As measured, BaZnOS (Cmcm) has a volume of 19.47 Å³/atom (240 K, diffraction). BaZnOS in P63mc was studied in SevenNet-l3i5 (machine-learned potential), where its V/N equals 22.2 Å³ per atom.

Measurements on Cu3Sn (Cmcm) find a volume of 14.29 Å³/atom (293 K, diffraction). Within HSE06 hybrid DFT, Cu3Sn in I4/mmm is found to have a V/N of 14.4 Å³ per atom.

Within HSE06 hybrid DFT, Cs2KCo3Se6 in C2/m (+2.4% biaxial strain in the (100) plane) is found to have a V/N of 23.5 Å³ per atom.

Within r2SCAN+rVV10, Sn2As2Te5 in P-3m1 (-1% (0001) biaxial strain) is found to have a V/N of 29.5 Å³ per atom.

Experiment gives GeBi2Te4 (R-3m) a volume of 29.61 Å³/atom (diffraction). Within optB88-vdW, GeBi2Te4 in R3m is found to have a V/N of 34.2 Å³ per atom.

Within PET-OMat-S (machine-learned potential), K3Na6As2P in Immm (-3% (010) biaxial strain) is found to have a V/N of 24.4 Å³ per atom.

Within DFT (PBEsol), Sc3GaO in Pm-3m is found to have a V/N of 15.9 Å³ per atom.

Within optPBE-vdW, Ta8Ag in I4/mmm is found to have a V/N of 18.3 Å³ per atom.

Measurements on AgGaP2Se6 (P-31c) find a volume of 23.44 Å³/atom (diffraction). AgGaP2Se6 in C2 was studied in r2SCAN+D3(BJ), where its V/N equals 23.7 Å³ per atom.

Ba2Ni2In in R-3m (under 4 GPa) was studied in HSEsol, where its V/N equals 27.7 Å³ per atom.

Within DFT-LDA, Cd3In2GaP3Se3 in Cm (under 1 GPa) is found to have a V/N of 24.7 Å³ per atom.

In experiments on Ca2AuN (Cmcm), the volume is 19.89 Å³/atom (diffraction). Ca2AuN in R3m was studied in r2SCAN meta-GGA, where its V/N equals 20.2 Å³ per atom.

Within PET-OMAD-S (machine-learned potential), ordered K0.25Na1.75Se in P-43m is found to have a V/N of 27.4 Å³ per atom.

Within r2SCAN meta-GGA, Sr2CaAg in P4mm is found to have a V/N of 39.0 Å³ per atom.

KSnH in Ama2 was studied in HSE06 hybrid DFT, where its V/N equals 28.2 Å³ per atom.

Li3Ta2NbO9 in Cmmm was studied in r2SCANh, where its V/N equals 12.1 Å³ per atom.